DFT results

According to r²SCAN, barium germanate (space group Cmcm) has a formation energy of -2.5 eV per atom. At the r²SCAN level, BiW2S4Cl3 (space group P312) shows a formation energy of -1.0 eV per atom. According to r²SCAN+rVV10, NaBaO₂H (space group P2₁) has a formation energy of -2.0 eV per atom. At the r²SCAN+U level, BiPbRbF₆ (space group Cm) shows a formation energy of -2.7 eV per atom. According to HSE06+D3, tungsten disulphide (space group P-6m2) has a formation energy of -0.9 eV per atom. Experimentally, WS2 (P63/mmc) has a formation enthalpy of -259.4 kJ/mol (thermochemical tables). According to r²SCAN, Gd8Lu4Al17Si3O45N3 (space group P1) has a formation energy of -3.4 eV per atom. According to r²SCAN, CoTbP (space group P6₃/mmc) (nonmagnetic calculation) has a formation energy of -1.1 eV per atom. According to r²SCAN, RbCsSi₄O₉ (space group P6₃) has a formation energy of -2.8 eV per atom. At the r²SCAN level, HfCe₄Sr₂N₈ (space group I4/mmm) shows a formation energy of -1.3 eV per atom. At the r²SCAN+rVV10 level, AlIn₂K₂CsSe₆ (space group C2) shows a formation energy of -1.2 eV per atom. At the r²SCAN level, InCsH₄ (space group Pnma) shows a formation energy of -0.2 eV per atom. According to r²SCAN+rVV10, Cu₆Li₈Te₇ (space group R3) has a formation energy of -0.7 eV per atom. At the r²SCAN+rVV10 level, zinc cyanamide (space group I-42d) shows a formation energy of -0.2 eV per atom. According to r²SCAN, V₂BiCs₃O₈ (space group P-3m1) has a formation energy of -2.3 eV per atom. According to r²SCAN, Zr10Ga4Sn3 (space group P31m) has a formation energy of -0.6 eV per atom. At the PBEsol level, Cr₃Si₅B (space group Cmcm) shows a formation energy of -0.4 eV per atom.